Calculated properties

Calculations on ordered Sn₀.₅Si₀.₅C (P3m1, #156) (ε_[1-100] = -3%, uniaxial) with PBEsol yield a directional harmonic mean hole mass ⟨1/mh*⟩⁻¹ of 0.468 m₀, a strain energy of 11.28 meV/atom and a uniaxial stress (+ tensile, − compressive) of -9.212 GPa.
With PBE, we obtain for Co6 Ta1 W1 (P-6m2, #187) (ε_[11-20] = +2.4%, uniaxial) a DOS within ~0.2 eV of EF of 0.964 states/eV per atom.
With PET-OMat-S (machine-learned potential), we obtain for ordered Hf₀.₅Ti₀.₅WSi₂ (Pm, #6) a G_VRH of 90.11 GPa, a Hill-averaged Young's modulus of 232.7 GPa, a Voigt-Reuss-Hill Poisson ratio ν_VRH of 0.291, a polycrystalline P-wave velocity of 5.600 km s⁻¹, a speed of sound (shear waves, polycrystal) of 3.041 km s⁻¹ and a θD from the mean sound velocity of 409.1 K.
Calculations on ordered CsCaCl₂.₅Br₀.₅ (Cmmm, #65) with PBEsol (remark: without LO-TO splitting) yield a highest optical phonon frequency at Γ of 267 cm⁻¹.
Calculations on Co1 Hf2 Mn1 (P4/mmm, #123) (P4/mmm ordered phase, 67% dissimilar pairs) with r²SCAN yield a calculated E_gap of 0.00 eV.
With SevenNet-l3i5 (machine-learned potential), we obtain for Fe1 Ni1 Pt2 (P-6m2, #187) a lowest ω_opt(Γ) (< 0 if imaginary) of 54.19 cm⁻¹.
Calculations on In1 O8 Si2 Ta1 (I-4m2, #119) with PBE yield a CBM effective mass of 1.48 m₀.
With PBEsol, we obtain for O10 Sb1 Ta3 (Pmm2, #25) (ε_[001] = +1.2%, uniaxial) a cell length a of 3.827 Å, a b-axis lattice constant of 3.853 Å, a length of lattice vector c of 13.18 Å, a volumetric mass density of 7.043 g/cc, an avg. NN distance rNN of 1.934 Å and a minimum distance from O to its nearest neighbors of 1.877 Å.
Calculations on Cu1 Mn1 P1 (P4/nmm, #129) with MACE-MPA-0 (machine-learned potential) yield a lowest ω_opt(Γ) (< 0 if imaginary) of 91.63 cm⁻¹.
With PBEsol, we obtain for Rh3 Ru7 (P3m1, #156) (under biaxial strain of +3% in the (10-10) plane) a length of lattice vector c of 21.96 Å, a volumetric mass density of 12.11 g/cc, an avg. NN distance rNN of 2.645 Å, a minimum distance from Rh to its nearest neighbors of 2.675 Å, a d_max from Rh to its first coordination shell of 2.800 Å and a strain along the (10-10) plane normal of -1.880 %.
With HSE06@PBE, we obtain for an ultrathin sheet of S1 Se1 Sn1 (uniaxial strain of +0.75% in the sheet plane, transverse to the shortest primitive vector) (remark: doubtful) a CBM depth below vacuum of 5.27 eV.
With PBEsol, we obtain for ordered Sc₀.₅In₀.₅N (R-3m, #166) (remark: without LO-TO splitting) a highest optical phonon frequency at Γ of 582 cm⁻¹.
Calculations on Ga1 Ni2 Ru1 (Fm-3m, #225) with PBE yield a formation energy of 0.00 eV/atom.
With PBE0, we obtain for Al2 La1 O6 Sc1 (P4/mmm, #123) a calculated Eg^dir of 4.762 eV.
Calculations on Li1 Rb1 S1 (P6₃/mmc, #194) (lattice parameters set to KLiS values) with PBE yield an incompressibility of 38 GPa.
Calculations on C1 V2 (P-3m1, #164) with PET-MAD-S 1.6 (machine-learned potential) yield an atomic volume of 10.7 Å³ per atom. Measurements on C1 V2 (Pbcn) find a volume of 10.99 Å³/atom (diffraction).
Calculations on Hf2TiC3 (P-3m1) with PBE (remark: without LO-TO splitting) yield a highest optical phonon frequency at Γ of 671 cm⁻¹.
With PBE, we obtain for In2GaAs3 (P3m1) a G_VRH of 28.10 GPa, a Hill-averaged Young's modulus of 71.26 GPa, an elastic stiffness c11 of 92.28 GPa, an elastic stiffness c12 of 32.45 GPa, an elastic stiffness c13 of 27.03 GPa and an elastic stiffness c33 of 103.5 GPa.
Calculations on ordered Ga₀.₅Al₀.₅N (P3m1, #156) (ε_[11-20] = -1%, uniaxial) with PBEsol yield a lowest ω_opt(Γ) (< 0 if imaginary) of 178.7 cm⁻¹, a direction-averaged optical dielectric constant of 5.114 and a mean long-wavelength refractive index of 2.261. Experiment gives Ga0.5Al0.5N (alloy, P63mc) an electronic permittivity of 4.4 (film, in the basal plane, infrared ellipsometry).
With PBEsol, we obtain for ordered Ge₀.₅Si₂.₅N₄ (Pm, #6) a lowest ω_opt(Γ) (< 0 if imaginary) of 150.6 cm⁻¹, a direction-averaged optical dielectric constant of 4.442 and a mean long-wavelength refractive index of 2.108.
With PBEsol, we obtain for BaCaSi4 (P2/m) a formation energy of -0.39 eV/atom.
Calculations on Hg1 In1 Ni1 O4 (Imma, #74) with r²SCAN yield a max. atomic spin moment ms of 1.040 Bohr magnetons.
With MACE-MPA-0+D3(BJ) (machine-learned potential), we obtain for Hf2ZrSSe5 (P3m1) an incompressibility of 32 GPa.
Calculations on Ta3 Zr2 (R-3m, #166) with PET-OMat-S (machine-learned potential) yield a formation energy of 0.13 eV/atom.